compound  symmetry  system  functional  remark  result  observed
ordered Sc0.6Ga0.4N  Immm  -  DFT (PBEsol)  -  wavenumber of the lowest-lying optical phonon at the Brillouin zone centre (negative if imaginary) 17.16 cm⁻¹  -
cubic PbF2  -  -  DFT (PBE)  -  volume 18.0 A^3/atom  volume = 17.46 Å³/atom (diffraction)
Hf2TiVO8  Cm  biaxial ε∥ = +2.4%, (001) plane  DFT (PBEsol)  -  volume 13.5 A^3/atom  -
Mg2GeSiN4  Pc  -  PET-OMAD-S (machine-learned potential)  -  modulus of rigidity (Hill average) 92.26 GPa; VRH Young's modulus 232.6 GPa  -
ScLuO3  R32  -  r2SCAN meta-GGA  -  lattice constant a 5.507 Å; c lattice constant 14.55 Å; ρ 6.985 g/cm³; average nearest-neighbour interatomic distance 2.133 Å  -
Cd2SSe  Pm  -1% uniaxial strain along [100]  DFT (PBEsol)  -  me* 0.08 m_0  -
w-AlN  -  uniaxial strain ∥ [0001]: -1%  DFT (PBEsol)  -  me* 0.30 m_0  -
Li2BiNbO6  R3  -  PET-MAD-S 1.6 (machine-learned potential)  -  K0 123 GPa  -
NbMoCN  P3m1  -  DFT (PBEsol)  -  formation energy -0.56 eV/atom  -
Sc2InGaO6  Cm  uniaxial strain ∥ [010]: -0.75%  MACE-MPA-0 (machine-learned potential)  -  volume 12.3 A^3/atom  -
Sc4In3N7  C2/m  uniaxial strain ∥ [010]: -1%  DFT (PBE)  -  wavenumber of the lowest-lying optical phonon at the Brillouin zone centre (negative if imaginary) 124.8 cm⁻¹; average high-frequency dielectric constant 9.608; long-wavelength refractive index n∞ averaged over polarisation directions 3.100  -
Al4Te2SeS  P3m1  biaxial ε∥ = +1.5%, (0001) plane  PBE+D3(BJ)  -  wavenumber of the lowest-lying optical phonon at the Brillouin zone centre (negative if imaginary) 21.18 cm⁻¹  -
K2MgHfO4  C2/m  uniaxial strain ∥ [001]: -1%  DFT (PBE)  -  strain-induced change in total energy 0.645 meV atom⁻¹; applied uniaxial stress (σ > 0 for tension) -1.508 GPa  -
Ni4SiGe3  Pm  -1.6% biaxial strain in the (100) plane  r2SCAN meta-GGA  -  average DOS within approximately ±0.2 eV of the Fermi level 0.253 states/eV per atom; strain-induced change in total energy 5.236 meV atom⁻¹; average of the two in-plane principal stresses (tension taken as positive) -3.848 GPa  -
MnP-type MoAs  Pnma  -  revPBE  -  average DOS within approximately ±0.2 eV of the Fermi level 0.620 states/eV per atom  -
HfC  P63/mmc  at 10 GPa  DFT (PBE)  -  volume 12.7 A^3/atom  -
Sn2GeSiO8  Pm  biaxial ε∥ = +1.5%, (001) plane  GW (G0W0 from PBE)  -  calculated bandgap 3.09 eV  -
VO2  I4/mmm  -  r2SCAN meta-GGA  -  C44 16.99 GPa; max. atomic spin moment ms 0.780 μ_B  -
Ta2O5  Cmmm  +1% uniaxial strain along [010]  DFT (PBE)  -  calculated bandgap 2.20 eV  unstrained Ta2O5 (phase not stated): band gap = 4.2 eV (300 K)
BaB6  Pm-3m  -  PET-MAD-S 1.6 (machine-learned potential)  -  formation energy -0.53 eV/atom  formation enthalpy = -79.6 kcal/mol (298 K)
ordered Zr0.5Ti0.5O2  P2/c  biaxial ε∥ = -1%, (010) plane  DFT (PBEsol)  -  maximum first-shell bond length around zirconium 2.103 Å; out-of-plane strain normal to (010) 1.203 %  -
Mg3GaAlO6  R3m  +1.5% uniaxial deformation along [0001], cell otherwise fixed  r2SCAN+rVV10  -  calculated direct gap Eg,dir 3.744 eV  -
Rb3Cr2F9  P6_3/mmc  -  PBE+U  -  max. atomic spin moment ms 2.890 μ_B  -
ordered InP0.5As0.5  P3m1  -  DFT (PBEsol)  -  modulus of rigidity (Hill average) 28.41 GPa; VRH Young's modulus 73.67 GPa; C11 101.5 GPa; C12 45.00 GPa; C13 33.11 GPa; C33 117.8 GPa  -
ZrPtGe  F-43m  -  PET-MAD-S 1.6 (machine-learned potential)  -  modulus of rigidity (Hill average) 52.71 GPa; VRH Young's modulus 140.8 GPa; C11 193.8 GPa; C12 117.2 GPa; C44 65.28 GPa; ν_VRH 0.336  -
Mg2CdHgTe4  Cm  -  revPBE+D3(BJ)  -  me* 0.12 m_0  -
NaMoO2  R-3m  -  DFT (PBEsol)  -  volume 10.2 A^3/atom  -
Ga3AlSb3As  Amm2  +2.4% biaxial (001) strain at constant perpendicular cell length  DFT-LDA  -  strain-induced change in total energy 11.97 meV atom⁻¹; average of the two in-plane principal stresses (tension taken as positive) 2.800 GPa  -
CdHgSTe  Pmm2  -1% biaxial strain in the (001) plane  Stillinger-Weber (force field)  -  strain-induced change in total energy 1.103 meV atom⁻¹; average of the two in-plane principal stresses (tension taken as positive) -0.613 GPa  -
Na3AsSe4  I-43m  fixed Na3PSe4 cell  DFT (PBEsol)  -  calculated bandgap 0.32 eV  -
zinc-blende ZnSe  F-43m  -  PBE+D3  -  K0 65 GPa  bulk modulus = 62.4 GPa (zincblende)
CoIn2  C2/c  -  DFT (PBE)  doubtful  average DOS within approximately ±0.4 eV of the Fermi level 0.815 states/eV per atom  -